Calculated properties

| formula | space group | experiment | functional | r2SCAN+SOC band gap [eV] |
|---|---|---|---|---|
| PbN2I2 | C2/m, No. 12 | - | r2SCAN + spin-orbit coupling | 2.12 |
| AlK2H4F | P4/mmm, No. 123 | - | r2SCAN + spin-orbit coupling | 2.51 |
| LiBaScBr6 | P-31c | - | r2SCAN + spin-orbit coupling | 3.60 |
| C12H13N3O5 | P-1, No. 2 | - | r2SCAN + spin-orbit coupling | 3.38 |
| SiSF2 | Pnna, No. 52 | - | r2SCAN + spin-orbit coupling | 4.58 |
| C6H10Br2HgN2S4 | P-1, No. 2 | - | r2SCAN + spin-orbit coupling | 3.17 |
| Cs5H3Br2 | C2/m | - | r2SCAN + spin-orbit coupling | 3.22 |
| Rb2Li2CeTe4 | C2/m | - | r2SCAN + spin-orbit coupling | 0.57 |
| ordered Mg0.5Cd0.5S | P1, No. 1 | - | r2SCAN + spin-orbit coupling | 2.48 |
| KAgTiTe3 | P21/m | - | r2SCAN + spin-orbit coupling | 0.00 |
| C14H26CdN2O12 | P-1, No. 2 | - | r2SCAN + spin-orbit coupling | 3.14 |
| GaTeF | Pm, No. 6 | - | r2SCAN + spin-orbit coupling | 2.21 |
| In5CuS8 | C2, No. 5 | In5CuS8 (alloy, Fd-3m): band gap 1.28 eV (300 K, photoresponse edge of a surface barrier) | r2SCAN + spin-orbit coupling | 0.64 |
| C6H16N2O6 | P2_1, No. 4 | - | r2SCAN + spin-orbit coupling | 4.19 |
| C2HAgN4O2 | P2_1/c, No. 14 | - | r2SCAN + spin-orbit coupling | 1.56 |
| Te (tellurium) | R-3m, No. 166 | Te (P3121): band gap 0.33 eV (0 K) | r2SCAN + spin-orbit coupling | 0.07 |